Calculated properties

PET-OMat-S (machine-learned potential) gives RuCo2Ni (Cm, monoclinic) (+1.5% (010) biaxial strain) a mean atomic volume of 11.9 A^3/atom. DFT-r2SCAN gives BaGe3Te4 (Pm, monoclinic) a mean atomic volume of 32.6 A^3/atom. DFT-PBEsol predicts that NiPtAl2 (P4/mmm, tetragonal) has a mean atomic volume of 13.1 A^3/atom. DFT-PBEsol gives SrLa3Mg4 (P4/mmm) a mean atomic volume of 31.0 A^3/atom. DFT-r2SCAN gives Ge3Si4C3 (Cm, monoclinic) (+0.5% (100) biaxial strain) a mean atomic volume of 14.4 A^3/atom. SevenNet-0 (machine-learned potential) gives Cd4Ag5 (I4/mmm, tetragonal) a mean atomic volume of 19.5 A^3/atom. PET-MAD-S 1.6 (machine-learned potential) predicts that Ca2MgHgAs4 (I-4m2) has a mean atomic volume of 22.7 A^3/atom. MACE-MPA-0 (machine-learned potential) gives Cd6ZnTe7 (R3m) a mean atomic volume of 35.8 A^3/atom. HISS gives GdPdAl (P-62m, hexagonal) a mean atomic volume of 20.4 A^3/atom. HSE06+D3(BJ) gives ZrMoSe4 (Cm, monoclinic) a mean atomic volume of 20.7 A^3/atom. Experiment gives unstrained BaTiO3 (P4mm) a volume of 12.86 Å³/atom (diffraction). rigid-ion Morse (force field) gives tetragonal BaTiO3 (P4mm) (-1.2% uniaxial strain along [110]) a mean atomic volume of 12.8 A^3/atom. BEEF-vdW predicts that WReS2Te2 (Cm) has a mean atomic volume of 23.1 A^3/atom. DFT-r2SCAN gives HfNbMo2N4 (P3m1, trigonal) a mean atomic volume of 10.6 A^3/atom. r2SCAN+SOC gives La3Au2Pb4 (C2/m, monoclinic) a mean atomic volume of 29.6 A^3/atom. r2SCAN+D3(BJ) gives C3H3BrN2O3 (P21/m, monoclinic) (external pressure of 2 GPa) a mean atomic volume of 10.4 A^3/atom. DFT-HSE06 gives K2MgBr2Cl2 (I4/mmm, tetragonal) a mean atomic volume of 29.5 A^3/atom.